Calculated properties

V substituting for Au in A15 Ta3Au (space group Pm-3n) (6.25% V) was studied in TM, where its electronic density of states near the Fermi level (within about 0.4 eV) equals 1.033 states/eV per atom.
Within HSE, neutral C in an interstitial position ($\mathrm{C_{i}}$) in tetragonal PtAgCuAl$_{9}$ (space group P4mm, No. 99) (supercell size: 48 atoms) is found to have an electronic density of states near the Fermi level (within about 0.4 eV) of 0.263 states/eV per atom.
Within r²SCAN, Sc substituting for Lu in LuIr3B2 (space group P6/mmm) (1 in 6) is found to have an electronic density of states near the Fermi level (within about 0.4 eV) of 0.304 states/eV per atom.
A neutral Au monovacancy (VAu) in orthorhombic Au$_{4}$In$_{5}$Sn$_{3}$ (space group Fmm2, No. 42) (supercell size: 24 atoms) was studied in GGA-PBEsol (remark: doubtful), where its electronic density of states near the Fermi level (within about 0.4 eV) equals 0.360 states/eV per atom.
monoclinic HfTi$_{5}$V$_{2}$N$_{4}$ (space group Pm, No. 6) was studied in r2SCAN+SOC, where its electronic density of states near the Fermi level (within about 0.4 eV) equals 0.533 states/eV per atom.
Within DFT-LDA, TaSn3S8 (space group P2/m) is found to have an electronic density of states near the Fermi level (within about 0.4 eV) of 0.175 states/eV per atom.
Within HSE, Ba-site Cs (CsBa) in tetragonal BaRh$_{2}$Zn$_{2}$ (space group I4/mmm, No. 139) (1/5 substitution) is found to have an electronic density of states near the Fermi level (within about 0.4 eV) of 0.287 states/eV per atom.
Within r2SCAN+SOC, monoclinic ZrCuAl$_{2}$ (space group C2/m, No. 12) is found to have an electronic density of states near the Fermi level (within about 0.4 eV) of 0.294 states/eV per atom.
orthorhombic NbTa$_{6}$W$_{2}$ (space group Immm, No. 71) was studied in GGA-PBEsol, where its electronic density of states near the Fermi level (within about 0.4 eV) equals 1.057 states/eV per atom and its ΔE$_{mix}$ vs. I4/mmm NbW$_{8}$ and I4/mmm NbTa$_{8}$ equals -40.77 meV per atom.
Within vdW-DF-C09, Pd-site Cu (CuPd) (next to 8 Pd and 4 Sc) in tetragonal ScHfPd$_{6}$ (space group P4/mmm, No. 123) (1/24 substitution) (remark: doubtful) is found to have an electronic density of states near the Fermi level (within about 0.4 eV) of 0.187 states/eV per atom.
Within GAM, trigonal Zr$_{6}$CoSe$_{2}$ (space group P31m, No. 157) is found to have an electronic density of states near the Fermi level (within about 0.4 eV) of 0.745 states/eV per atom.
Neutral interstitial Au ($\mathrm{Au_{i}}$) in tetragonal Sr$_{2}$AuAl$_{7}$ (space group P4mm, No. 99) (supercell size: 40 atoms) was studied in OFR2, where its electronic density of states near the Fermi level (within about 0.4 eV) equals 0.312 states/eV per atom.
Within vdW-DF3-opt2, tetragonal SrRhGe$_{2}$Si (space group I4mm, No. 107) is found to have an electronic density of states near the Fermi level (within about 0.4 eV) of 0.370 states/eV per atom.
orthorhombic FrGaP (space group Immm, No. 71) was studied in HSE, where its electronic density of states near the Fermi level (within about 0.4 eV) equals 0.088 states/eV per atom.
Within mBEEF, UFe4Al8 (space group C2/m) is found to have an electronic density of states near the Fermi level (within about 0.4 eV) of 0.880 states/eV per atom, an electron spin polarization in an energy window around E$_{F}$ of 6.38 % and a maximum local spin moment of 1.665 μB. As measured, UFe4Al8 (I4/mmm) has an ordered moment of 1.08 μB (for Fe, the antiferromagnetic component of a canted Fe moment, at 4.2 K, by neutron diffraction, on a single crystal).
Rh-site Au (AuRh) (site 1 of 3) in tetragonal Y$_{2}$Rh$_{4}$AlGe$_{3}$ (space group P-4m2, No. 115) (x_Au = 12.5%) was studied in r²SCAN, where its electronic density of states near the Fermi level (within about 0.4 eV) equals 0.558 states/eV per atom.